* VRh<sub>2</sub>Ge (I4/mmm): DFT (r2SCAN) largest atomic moment 1.25 μB, magnetisation 0.30 T, size of the spin polarisation at Fermi level 57 %, lead of parallel spins over the best other order 4.1 meV per magnetic atom
* Li2FeO3 (Fdd2): DFT (r2SCAN) largest atomic moment 3.71 μB, magnetisation 0.23 T, lead of parallel spins over the best other order -71 meV per magnetic atom
* CaFeNi2B2 (P6/mmm): DFT (r2SCAN) largest atomic moment 1.90 μB, size of the spin polarisation at Fermi level 2 %
* Np<sub>2</sub>CaB<sub>6</sub> (Cmmm): DFT (r2SCAN) largest atomic moment 2.98 μB, magnetisation 0.76 T, size of the spin polarisation at Fermi level 27 %, lead of parallel spins over the best other order 9.3 meV per magnetic atom
* VSi<sub>2</sub>O<sub>6</sub> (C2/m): r2SCAN+rVV10 (remark: the magnetic order is undecided) largest atomic moment 0.87 μB, magnetisation 0.11 T, lead of parallel spins over the best other order 0.0 meV per magnetic atom
* FeHfSi (Pnma): DFT (r2SCAN) largest atomic moment 2.25 μB, magnetisation 0.52 T, size of the spin polarisation at Fermi level 70 %, lead of parallel spins over the best other order 30 meV per magnetic atom
* Pt<sub>2</sub>Co (I4/mcm): DFT (PBE) largest atomic moment 2.01 μB, magnetisation 0.74 T, size of the spin polarisation at Fermi level 68 %, lead of parallel spins over the best other order 37 meV per magnetic atom
* FeMn<sub>2</sub>F<sub>6</sub> (C2/m): DFT (PBE) largest atomic moment 4.14 μB, magnetisation 0.60 T, lead of parallel spins over the best other order -63 meV per magnetic atom
* ordered CrTa<sub>0.5</sub>Nb<sub>0.5</sub>O<sub>4</sub> (Imm2): DFT (r2SCAN) largest atomic moment 2.39 μB, magnetisation 0.00 T, lead of parallel spins over the best other order -3 meV per magnetic atom
* Ag2TcF6 (P42/mnm): DFT (r2SCAN) (remark: the magnetic order is undecided) largest atomic moment 1.73 μB, magnetisation 0.24 T, lead of parallel spins over the best other order 0.0 meV per magnetic atom
* FePd3B (Pm-3m): DFT (r2SCAN) largest atomic moment 3.49 μB, magnetisation 0.00 T, size of the spin polarisation at Fermi level 0.0 %, lead of parallel spins over the best other order -170 meV per magnetic atom
* EuCuSF (P4/nmm): DFT (r2SCAN) (remark: the magnetic order is undecided) largest atomic moment 6.72 μB, magnetisation 1.25 T, lead of parallel spins over the best other order 0.0 meV per magnetic atom
* AgTcCl6 (C2/c): r2SCAN+rVV10 largest atomic moment 1.69 μB, magnetisation 0.13 T, size of the spin polarisation at Fermi level 99 %, lead of parallel spins over the best other order 70 meV per magnetic atom
* SrFe<sub>2</sub>O<sub>7</sub>B<sub>2</sub> (R-3): r2SCAN+U largest atomic moment 3.68 μB, magnetisation 0.00 T, lead of parallel spins over the best other order -165 meV per magnetic atom
* marcasite LiO<sub>2</sub>: r2SCAN+rVV10 largest atomic moment 0.26 μB, magnetisation 0.00 T, lead of parallel spins over the best other order -20 meV per magnetic atom
* Fe<sub>2</sub>Y<sub>3</sub>B<sub>3</sub>O<sub>12</sub> (Ia-3d): r2SCAN+U largest atomic moment 4.00 μB, magnetisation 0.00 T, lead of parallel spins over the best other order -9 meV per magnetic atom
* CsVF4 (P4/mmm): r2SCAN+U largest atomic moment 1.50 μB, magnetisation 0.00 T, lead of parallel spins over the best other order -19 meV per magnetic atom
* Rh<sub>2</sub>EuLa<sub>2</sub>Te<sub>2</sub> (R-3m): DFT (PBE) largest atomic moment 6.80 μB, magnetisation 0.39 T, size of the spin polarisation at Fermi level 83 %, lead of parallel spins over the best other order 1 meV per magnetic atom
* CuLi<sub>4</sub>F<sub>7</sub> (F-43m): DFT (r2SCAN) largest atomic moment 1.25 μB, magnetisation 0.00 T, lead of parallel spins over the best other order -4 meV per magnetic atom
* V<sub>2</sub>Ni<sub>5</sub>O<sub>10</sub>F<sub>2</sub> (C2): r2SCAN+rVV10 (remark: the magnetic order is undecided) largest atomic moment 1.63 μB, magnetisation 0.12 T, lead of parallel spins over the best other order -18 meV per magnetic atom
* TcK<sub>2</sub>Cl<sub>6</sub> (Fm-3m): DFT (r2SCAN) largest atomic moment 2.07 μB, magnetisation 0.00 T, lead of parallel spins over the best other order -10 meV per magnetic atom
* BeRu<sub>4</sub>V<sub>2</sub>As (P4/mmm): DFT (r2SCAN) largest atomic moment 0.94 μB, magnetisation 0.00 T, size of the spin polarisation at Fermi level 0.0 %, lead of parallel spins over the best other order -4 meV per magnetic atom
* NiNa<sub>2</sub>F<sub>4</sub> (P2<sub>1</sub>/c): r2SCAN+U largest atomic moment 1.73 μB, magnetisation 0.00 T, lead of parallel spins over the best other order -27.4 meV per magnetic atom
* MnLaN<sub>2</sub> (C2): DFT (r2SCAN) largest atomic moment 3.06 μB, magnetisation 0.13 T, size of the spin polarisation at Fermi level 100 %, lead of parallel spins over the best other order -182 meV per magnetic atom
* RbV<sub>3</sub>S<sub>2</sub>O<sub>14</sub>H<sub>6</sub> jarosite: r2SCAN+U (remark: the magnetic order is undecided) largest atomic moment 1.57 μB, magnetisation 0.25 T, lead of parallel spins over the best other order 0.0 meV per magnetic atom
* Sr2CoGa2O7 (P-421m): DFT (r2SCAN) largest atomic moment 2.99 μB, magnetisation 0.00 T, lead of parallel spins over the best other order -33 meV per magnetic atom
* Cr<sub>5</sub>F<sub>11</sub> (Amm2): r2SCAN+U largest atomic moment 3.00 μB, magnetisation 0.00 T, lead of parallel spins over the best other order -52.6 meV per magnetic atom
* Mn<sub>4</sub>SiSe<sub>2</sub> (I4/mmm): DFT (r2SCAN) largest atomic moment 3.96 μB, magnetisation 0.00 T, lead of parallel spins over the best other order -344 meV per magnetic atom
* FeOF (Pmn21): DFT (PBE) largest atomic moment 3.35 μB, magnetisation 0.00 T, lead of parallel spins over the best other order -524 meV per magnetic atom [lab value: FeOF (P42/mnm): ordered moment = 4.8 μB (for Fe, 4.2 K)]
* Ti<sub>3</sub>ScCl<sub>8</sub> (P2): r2SCAN+U+rVV10 largest atomic moment 1.70 μB, magnetisation 0.00 T, lead of parallel spins over the best other order -44 meV per magnetic atom
* CsMnPO4 (P-3): DFT (r2SCAN) largest atomic moment 4.00 μB, magnetisation 0.00 T, lead of parallel spins over the best other order -5 meV per magnetic atom
* LaCrSb3 (Pbcm): DFT (PBE) largest atomic moment 2.64 μB, magnetisation 0.00 T, size of the spin polarisation at Fermi level 0.0 %, lead of parallel spins over the best other order -25 meV per magnetic atom [lab value: ordered moment = 1.91 μB (single crystal, for Cr, 10 K, neutron diffraction), net moment = 0.322 μB/atom (roughly, in 5 T along the easy axis, at 2 K, by SQUID magnetometry, on a single crystal)]